DFT results

When cubic rubidium lead bromide (space group Pm-3m) is calculated with LDA, the compression modulus is 24 GPa.
When MoReO6 (space group P6/mmm) is calculated with PET-OMat-S (machine-learned potential), the compression modulus is 166 GPa.
When GaH2F (space group P4/mmm) is calculated with PET-MAD-S 1.6 (machine-learned potential), the compression modulus is 74 GPa.
When NbTaK2S6 (space group Fm-3m) is calculated with SevenNet-0 (machine-learned potential), the compression modulus is 67 GPa.
We ran MACE-MPA-0 (machine-learned potential) on Fe4HfCa (space group F-43m) and found that its compression modulus is 114 GPa.
In the lab, YB6 (Pm-3m) shows a bulk modulus of 165.9 GPa (cubic CaB6-type, 300 K, synchrotron X-ray diffraction in diamond anvil cell). We ran r²SCAN on YB6 (yttrium hexaboride) (space group Pm-3m) and found that its compression modulus is 179 GPa.
When ZnCaCl4 (space group P2/m) is calculated with PBE+D3(BJ), the compression modulus is 21 GPa.
We ran r²SCAN on RuAlO3 (space group Pm-3m) (remark: not the ground state) and found that its compression modulus is 214 GPa.
Experiment gives Ge (diamond, Fd-3m) at ambient pressure a bulk modulus of 75 GPa (300 K). We ran PBE+D3(BJ) on diamond-cubic germanium (external pressure of 8 GPa) and found that its compression modulus is 101 GPa.
When Cd2AsI (space group R3m) is calculated with PBE+D3(BJ), the compression modulus is 26 GPa.
When B2Al5As5Sb2 (space group R3m) is calculated with PET-OMAD-S (machine-learned potential), the compression modulus is 75 GPa.
We ran PET-OMat-S (machine-learned potential) on Sn2Hg3Pt3 (space group Pm) and found that its compression modulus is 78 GPa.
We ran PBE on TaTe4 (tantalum tetratelluride) (space group P4/mcc) and found that its compression modulus is 33 GPa.
When GaInSb2 (space group P3m1) is calculated with PBE+D3(BJ), the compression modulus is 44 GPa.
When ZnSnO3 (space group C2/m) is calculated with rigid-ion Morse (force field), the compression modulus is 150 GPa.
We ran PBEsol on AuCu3-type Pd3La and found that its compression modulus is 131 GPa.
We ran r²SCAN on NbTaNa2O6 (space group R3) and found that its compression modulus is 131 GPa.
We ran vdW-DF on K2PtH6 (space group Fm-3m) and found that its compression modulus is 17 GPa.
When In3PAs2 (space group P3m1) is calculated with PET-OMAD-S (machine-learned potential), the compression modulus is 56 GPa.
When TiBi2PbO6 (space group R3) is calculated with r²SCAN, the compression modulus is 84 GPa.
When TiNbGe2Si2 (space group F222) is calculated with PBE, the compression modulus is 141 GPa.
We ran MACE-MPA-0 (machine-learned potential) on KMo2S6 (space group Fd-3m) and found that its compression modulus is 27 GPa.
In experiments on InSb (F-43m), the bulk modulus is 48.31 GPa. When zinc-blende indium antimonide (space group F-43m) is calculated with PBEsol, the compression modulus is 42 GPa.
When AlN (wurtzite, P63mc) at ambient pressure is measured, the bulk modulus is 211 GPa. We ran LAK on layered hexagonal aluminum nitride (external pressure of 10 GPa) and found that its compression modulus is 265 GPa.